DFT results

## double perovskite Cs2NaYCl6, pressure: 0.5 GPa
PBEsol results
remark: doubtful
harmonic mean of the directional hole effective masses: 1.691 mₑ

## MoO3 (Ama2)
PBEsol results
calculated Eg (direct): 3.054 eV
experiment: MoO3 (orthorhombic alpha-MoO3, Pnma): smallest direct gap = 3.2 eV (nanostructure, diffuse reflectance spectroscopy)

## Al2 Fe1 La3 O9 (P4/mmm)
PBEsol results
formation energy per atom: -3.12 eV/atom

## Co1 Cu2 Ga1 (Fm-3m)
PBEsol results
average volume per atom: 11.6 A^3/atom